First-principles data

Within r2SCAN meta-GGA, the Lu_Ti defect in AlB2-type TiB₂ (P6/mmm, hexagonal) (1 in 8) is found to have a cell parameter a of 3.051 Å, a lattice constant c of 3.293 Å, an average distance from the dopant site to its 12 nearest neighbors of 2.455 Å and a per-atom volume change ΔV/V0 of 3.626 %.
The (010) surface of LuSeO3F (P21/m) (10.3 Å film) was studied in GGA-PBEsol, where its E_vac − E_VBM equals 6.78 eV.
Within optB88-vdW, Co substituting for Pt (4-fold site) in Pt2Si (P31m) (1 in 18) (remark: doubtful: it includes the strain energy of another functional's geometry) is found to have a ΔE_sub of 0.28 eV.
The Heᵢ⁰ defect in trigonal CoNi₂Ga₆ (P3̄m1, trigonal) (36-atom cell, from the pure elements) was studied in r2SCAN meta-GGA (remark: doubtful: the cell's symmetry or starting geometry may have kept it from a lower structure), where its defect formation enthalpy ΔHf equals 3.36 eV.
the hexagonal GdPdIn(101̄0) surface (P6̄2m, hexagonal) (13.1 Å film) was studied in r2SCAN meta-GGA, where its γ_surf equals 1.33 J m-2.
Within r2SCAN meta-GGA, tetragonal La₄Ni₃Sb₈ (P4̄m2, tetragonal) is found to have a DOS near EF (about ±0.4 eV) of 0.586 states/eV per atom.
Zn substituting for Au in AuCr4GaS8 (F-43m) (1 in 4) was studied in GGA-PBEsol (remark: not the ground state; doubtful), where its spin polarisation in the vicinity of the Fermi level equals -9.32 %.
Within HSE06 hybrid DFT, tetragonal CaAl₂Te₄ (I422, tetragonal) is found to have a calculated E_gap of 2.07 eV.
P substituting for Se (site 2 of 3) in SrSn4Se5 (C2/m) (1 in 15) was studied in HSE06 hybrid DFT, where its calculated energy gap between occupied and unoccupied states equals 0.000 eV.
the monoclinic FePdNi₄(100) surface (C2/m, monoclinic) (7.5 Å film) was studied in GGA-PBEsol, where its magnetic moment per atom equals 0.99 Bohr magnetons per atom.
Within PET-OMAD-S (machine-learned potential), the Heᵢ⁰ defect in hexagonal SrCuP (P6̄m2, hexagonal) (24-atom cell, from the pure elements) is found to have a defect formation enthalpy ΔHf of 0.93 eV.
the monoclinic Ca₂Ir₂Al₃(100) surface (C2/m, monoclinic) (9.4 Å film) was studied in DFT-LDA, where its work function equals 3.64 eV.
the tetragonal ZrMoO₄(110) surface (I4₁/amd, tetragonal) (7.0 Å film) was studied in r2SCAN meta-GGA, where its E_vac − E_VBM equals 3.99 eV.
Within GGA-PBEsol, the Ni_Pd defect in rhombohedral Sc₄Pd₂AuIn (R3̄m, rhombohedral) (1 in 8) is found to have a DOS near EF (about ±0.4 eV) of 0.801 states/eV per atom.
the tetragonal ScRh₄(110) surface (I4/m, tetragonal) (12.9 Å film) was studied in r2SCAN meta-GGA, where its DOS near EF (about ±0.2 eV) equals 1.236 states/eV per atom.
Within GGA-PBEsol, the MgZn2-type YbCd₂(101̄0) surface (15.4 Å film) is found to have a work function of 3.31 eV.
The (001) surface of Fe5Al6 (Immm) (5.9 Å film) was studied in PBEsol+SOC, where its γ_surf equals 2.14 J m-2.
Within TASK, the cubic BaAgSi(001) surface (P2₁3, cubic) (6.8 Å film) (remark: doubtful) is found to have a DOS near EF (about ±0.2 eV) of 0.376 states/eV per atom.
Within HISS, the (110) surface of Pd8Te (I4/mmm) (11.7 Å film) (remark: doubtful: it includes the strain energy of another functional's geometry) is found to have a γ_surf of 1.44 J m-2.
Within r2SCAN meta-GGA, the Zn_In defect (site 1 of 3) in monoclinic Ag₃In₂GaSe₆ (C2, monoclinic) (1 in 4) is found to have a cell parameter a of 8.541 Å, a unit cell dimension b of 11.46 Å, a lattice constant c of 13.56 Å, an average distance from the dopant site to its 4 nearest neighbors of 2.463 Å and a per-atom volume change ΔV/V0 of -2.580 %.
Within SevenNet-l3i5 (machine-learned potential), trigonal NiBiTe (P3m1, trigonal) is found to have a modulus of rigidity (Hill average) of 10.60 GPa, a Hill-averaged Young's modulus of 29.31 GPa, a c11 of 68.58 GPa, a c12 of 34.91 GPa, a c13 of 33.59 GPa and a c33 of 45.19 GPa.
Within HSE06 hybrid DFT, the In_Si defect in monoclinic Cu₂SiS₃ (1 in 6) (remark: doubtful: it includes the strain energy of another functional's geometry) is found to have a ΔE_sub of 0.94 eV.
The Ta_Mo⁰ defect in trigonal Ta₂W₃MoN₆ (P3m1, trigonal) (48-atom cell) was studied in r2SCAN meta-GGA, where its mean outward displacement of first-shell atoms from the defect site equals 0.054 Å and its maximum displacement of a host atom from its unrelaxed position equals 0.138 Å.
Within vdW-DF3-opt1, a neutral Mo vacancy in ScMoB2 (Amm2) (28-atom cell) is found to have a DOS near EF (about ±0.4 eV) of 0.518 states/eV per atom.
The Sc_Cu⁰ defect (site 3 of 3) in monoclinic CaSc₂Cu₉ (C2/m, monoclinic) (36-atom cell, from the pure elements) was studied in DFT-LDA (remark: doubtful: it includes the strain energy of another functional's geometry), where its defect formation enthalpy ΔHf equals 0.03 eV.
Within optB88-vdW, the Pd_Nb defect (3-fold site) in hexagonal perovskite Ba₅Nb₄O₁₅ (1 in 4) is found to have a net spin magnetisation per cell of 1.001 μB and a largest on-site spin moment of 0.257 μB.
Within r2SCAN meta-GGA, the In_Sb defect (site 1 of 2) in triclinic Y₆Bi₂Sb₃Te (P1̄, triclinic) (1 in 9) is found to have a cell parameter a of 4.414 Å, a unit cell dimension b of 8.842 Å, a lattice constant c of 9.879 Å, an average distance from the dopant site to its 6 nearest neighbors of 3.051 Å and a per-atom volume change ΔV/V0 of 0.285 %.
Within BEEF-vdW, triclinic In₆AlAs₅Sb₂ (P1, triclinic) is found to have a calculated energy gap between occupied and unoccupied states of 0.087 eV.
In experiments on undoped Sr2CuInO3S (P4/nmm), the band gap is 2.29 eV (powder, diffuse reflectance). Within DD-r²SCANH, the Ba_Sr defect (4-fold site) in tetragonal Sr₂CuInO₃S (P4/nmm, tetragonal) (1 in 8) is found to have a calculated maximum bandgap in the neighbourhood of the Fermi energy of 2.328 eV and a calculated energy gap between occupied and unoccupied states of 2.328 eV.
Within HSE06 hybrid DFT, Cu substituting for Pt in Ru2PtGa4 (I4/mmm) (1 in 4) is found to have a DOS near EF (about ±0.4 eV) of 0.260 states/eV per atom.
hexagonal ZrPd₂Sb (P6₃/mmc, hexagonal) was studied in vdW-DF3-opt2, where its DOS near EF (about ±0.4 eV) equals 0.564 states/eV per atom.
the tetragonal TaV₂Fe₃(101) surface (P4/mmm, tetragonal) (10.7 Å film) was studied in GGA-PBEsol, where its γ_surf equals 3.23 J m-2.